LDA run on monoclinic yttrium niobate (space group P21), neutral oxygen-site vacancy (next to 2 Nb, 3 O and 2 Y), 24-atom supercell finished: average outward movement of the atoms coordinating the defect site = -0.021 Å, maximum atomic displacement in the host lattice = 0.092 Å
PBE run on orthorhombic barium chloride (space group Pnma) finished: average volume per atom = 30 Å³/atom [experiment: volume = 29.24 Å³/atom (diffraction)]
rSCAN run on monoclinic W2NbSi6(110) surface (space group C2/m), 8.6 Å slab (remark: doubtful: it includes the strain energy of another functional's geometry) finished: surface energy γ = 2.3 J m-2
PET-MAD-S 1.6 (machine-learned potential) run on MgCdZn2S4 (space group P3m1), (11-20) surface, 9.9 Å film finished: surface energy γ = 0.5 J m-2
HSEsol run on trigonal RuTi2Sr3O9 (space group P-3m1) finished: theoretical band-gap energy = 0.0 eV
PBE run on orthorhombic Ta3B4(010) surface (space group Immm), 8.2 Å slab (remark: doubtful: it includes the strain energy of another functional's geometry) finished: surface energy γ = 3.7 J m-2
PBEsol run on antifluorite magnesium silicide (remark: doubtful: the gap is so narrow that the bands may be crossed or inverted) finished: theoretical band-gap energy = 0.1 eV [experiment: band gap = 0.77 eV (antifluorite, 0 K)]
PBEsol run on cubic lithium bismuthide, lead incorporated on the lithium sublattice (next to 4 Bi and 4 Li), on 1 of 24 sublattice sites finished: lattice parameter along the a axis = 6.784 Å, mean dopant–neighbour distance over the 8 closest atoms = 3.130 Å, relative change in volume per atom = 6.066 %
LDA run on monoclinic Cd5Mg3Se2Te6 (space group Cm), arsenic incorporated on the tellurium sublattice (site 6 of 6), on 1 of 18 sublattice sites finished: energy of substitution = 1.4 eV
PBE run on orthorhombic Zn5MnSe6 (space group Pmm2), phosphorus incorporated on the selenium sublattice (site 4 of 4), on 1 of 12 sublattice sites finished: net spin magnetization integrated over the cell = 9 μ_B, largest local spin magnetic moment μ_spin = 3.907 μ_B
r2SCAN+rVV10 run on RuO2, (100) film, about 9 Å thick, with S for the outermost O finished: work function Φ = 5.6 eV
PBEsol run on Pt2Sn3 (space group P63/mmc), neutral H interstitial, 30-atom cell finished: mean density of states in a window of roughly ±0.4 eV centred on EF = 0.301 states/eV per atom
PET-MAD-S 1.6 (machine-learned potential) run on tetragonal NbTaTe8(100) surface (space group P422), 13.3 Å slab finished: surface energy γ = 0.1 J m-2
PBE+D3(BJ) run on trigonal PtPBr (space group P3m1), sheet, 1L finished: cleaving energy = 0.4 J m-2
r²SCAN run on In4AlAs2Sb3 (space group Cm), neutral Al interstitial, 30-atom cell, from the pure elements (remark: doubtful: it includes the strain energy of another functional's geometry) finished: defect formation enthalpy ΔHf = 2.0 eV
PBEsol run on trigonal GaAl2N3 (space group P3m1), cadmium incorporated on the aluminum sublattice (site 1 of 4), on 1 of 16 sublattice sites (remark: doubtful) finished: energy of substitution = 5.8 eV
rev-vdW-DF2 run on trigonal MoWSe3S (space group P3m1) (remark: doubtful: it includes the strain energy of another functional's geometry) finished: energy relative to the composition-weighted average of WMoSe4 and WMoS4 in their P-6m2 forms = 16.14 meV per atom
PBE run on monoclinic Ga5N4As (space group Cm) finished: mean N–neighbor distance (4 nearest neighbors) = 2.011 Å
PBEsol run on rhombohedral Ga2In3P2As3 (space group R3m) finished: lowest optical phonon frequency at Γ (imaginary shown as negative) = 34.26 cm-1
PBEsol run on cubic GaAlNb6 (space group Pm-3) finished: mean density of states in a window of roughly ±0.4 eV centred on EF = 1.254 states/eV per atom, energy relative to the composition-weighted average of Nb3Ga and Nb3Al in their Pm-3n forms = -3.534 meV per atom
PBEsol run on triclinic AlGaS3 (space group P-1), neutral antisite aluminum on the sulfur sublattice (next to 1 Al and 3 Ga), 30-atom supercell (remark: doubtful) finished: net spin magnetization integrated over the cell = 0.306 μ_B, largest local spin magnetic moment μ_spin = 0.039 μ_B
vdW-DF-cx run on hexagonal CdLiC12 (space group P6/mmm), indium incorporated on the cadmium sublattice, on 1 of 4 sublattice sites finished: mean density of states in a window of roughly ±0.4 eV centred on EF = 0.172 states/eV per atom
LDA run on SiC (space group P63/mmc), (10-10) surface, 9.9 Å film finished: work function Φ = 6.1 eV [experiment: SiC (phase not stated): work function = 3.5 eV (effective Richardson value, thermionic emission)]
PBEsol run on monoclinic Sn2ZrPb3O9 (space group Cm) finished: mean Sn–neighbor distance (6 nearest neighbors) = 2.066 Å